| Crystal | Symmetry | Case | Theory | Remark | Result | experiment |
|---|---|---|---|---|---|---|
| Ti5TaCo6 | Cmmm, #65 | - | DFT (r2SCAN) | - | density of states within about 0.4 eV of the Fermi level 0.675 states/eV per atom; spin polarisation near the Fermi level 68.92 %; largest spin moment on one atom 1.433 μB | - |
| Co3Cu5 | P2/m, #10 | - | EAM (force field) | - | volume 12 Å³ per atom | - |
| V6RuCo | Pm-3, #200 | Ir at the Co position, 1 out of 4 | DFT (r2SCAN) | - | lattice constant a 4.701 Å; mean distance from the doped site to its 12 nearest neighbours 2.654 Å; change in volume per atom 1.059 % | - |
| MgCd2SSe2(100) slab | Cmc21, #36 | 6.3 Å thick layer | DFT (r2SCAN) | - | calculated smallest direct gap 2.719 eV | - |
| YBiO4(010) slab | C2/c, #15 | 5.5 Å thick layer | DFT (PBEsol) | - | surface energy 1.4 J/m² | - |
| MnCoGa(110) slab | I4mm, #107 | 8.3 Å thick layer | hybrid DFT (HSE06) | - | density of states within about 0.2 eV of the Fermi level 0.199 states/eV per atom; spin polarisation near the Fermi level 35.23 %; largest spin moment on one atom 3.996 μB | - |
| ScRh6Ga5 | Cmmm | (010) surface, 6.4 Å film | r²SCAN+SOC | - | work function 4.8 eV | - |
| WAlN2 | P3m1, #156 | - | MS-PBEl | - | density of states within about 0.4 eV of the Fermi level 0.245 states/eV per atom | - |
| fluorite-type PtSn2 | Fm-3m | Zr substituting for Sn, 1 in 16 | DFT (PBEsol) | doubtful | substitution energy -1.2 eV | - |
| HgZnSeTe(110) slab | Pmn21, #31 | 7.7 Å thick layer | WC | - | electron affinity 4.2 eV | - |
| Ba4CaMg3Ge4 | Pm, #6 | - | hybrid DFT (HSE06) | - | density 4.430 g/cm³; mean distance to the nearest neighbour 3.078 Å; lattice constant a 8.294 Å; lattice constant b 4.844 Å; lattice constant c 8.893 Å; β of the conventional cell 91.12 ° | - |
| Ca2SnTe3(100) slab | Immm, #71 | 8.9 Å thick layer | hybrid DFT (HSE06) | doubtful | surface energy 0.4 J/m² | - |
| TiRu2Si | Fm-3m | (110) surface, 6.3 Å film | hybrid DFT (HSE06) | doubtful: it includes the strain energy of another functional's geometry | surface energy 3.0 J/m² | - |
| RuInI6 | C2 | - | MACE-MPA-0+D3(BJ) (machine-learned potential) | - | lowest optical phonon at the zone centre (negative if imaginary) 41.11 cm⁻¹ | - |
| La5Ru3Ga2 | I213 | Sn substituting for Ga, 1 in 8 | DFT (r2SCAN) | - | lattice constant a 9.935 Å; mean distance from the doped site to its 3 nearest neighbours 2.781 Å; change in volume per atom 0.999 % | - |
| IrRh2Co3Ni2 | C2/m, #12 | - | DFT (LDA) | - | net magnetic moment 0.9 μB per atom | - |
| Ge7C | R3m, #160 | neutral Ge vacancy (site 1 of 3), -1.6% biaxial (111) strain, 32-atom supercell, Ge-rich conditions | SCAN | doubtful: it includes the strain energy of another functional's geometry | formation energy 1.6 eV | - |
| titanite-type CaGe2O5 | C2/c, #15 | Ni at the Ge position (6-fold site), 1 out of 8 | hybrid DFT (HSE06) | - | substitution energy 3.9 eV | - |
| Sr4Au5Ge3 | Cm, #8 | Zn at the Au position (site 4 of 5), 1 out of 15 | DFT (r2SCAN) | - | lattice constant a 11.13 Å; lattice constant b 4.647 Å; lattice constant c 11.06 Å; mean distance from the doped site to its 3 nearest neighbours 2.652 Å; change in volume per atom -0.418 % | - |
| ordered ZrSb0.5P0.5(11-20) slab | P63/mmc, #194 | 5.7 Å thick layer | DFT (r2SCAN) | - | work function 4.1 eV | - |
| YZr4N4 | I4/m, #87 | P at the N position, 1 out of 16 | hybrid DFT (HSE06) | - | density of states within about 0.4 eV of the Fermi level 0.278 states/eV per atom | - |
| Sr2Cu2ZnO2Se2(100) slab | I4/mmm, #139 | 6.0 Å thick layer | hybrid DFT (HSE06) | - | calculated smallest direct gap 1.199 eV | bulk Sr2Cu2ZnO2Se2 (I4/mmm): band gap 2.2 eV |
| Pd3Ni | C2/m, #12 | Fe at the Ni position, 1 out of 8 | PET-OMat-S (machine-learned potential) | - | substitution energy -0.6 eV | - |
| MgPd3P | P-1 | neutral Pd-on-P antisite, 30-atom cell, from the pure elements | DFT (PBEsol) | - | formation energy 2.1 eV | - |
| Ta2MoGe2Si4 | C2, #5 | - | MACE-MPA-0 (machine-learned potential) | - | bulk modulus 230 GPa | - |
| Mn4Co3Ni(100) slab | I4/mmm, #139 | 8.0 Å thick layer | hybrid DFT (HSE06) | - | calculated band gap 0.0 eV | - |
| In3AlN3P | Cm | (010) surface, 3.6 Å film | DFT (r2SCAN) | - | mean distance to the nearest neighbour 1.880 Å; distance between the film's outermost nuclei 3.379 Å; shortest distance between two atoms 1.214 Å | - |
| In2Al2P3As | P3m1 | (11-20) surface, 6.1 Å film | hybrid DFT (HSE06) | - | calculated band gap 1.8 eV | - |
| SrRh2SiAs | I4mm, #107 | neutral Si vacancy, 25 atoms per supercell | HISS | - | density of states within about 0.4 eV of the Fermi level 0.273 states/eV per atom | - |
| Ta2WB2 | - | (100) film, thickness t ≈ 12 Å (ordered-cell indices) | TM | - | work function 4.3 eV | - |
| Hf3Au5(110) slab | P4/mmm, #123 | 7.4 Å thick layer | DFT (PBEsol) | - | work function 4.5 eV | - |
| Sr2La2CoTe2O12 | R-3 | - | PBEsol+SOC | - | net magnetic moment 0.2 μB per atom | - |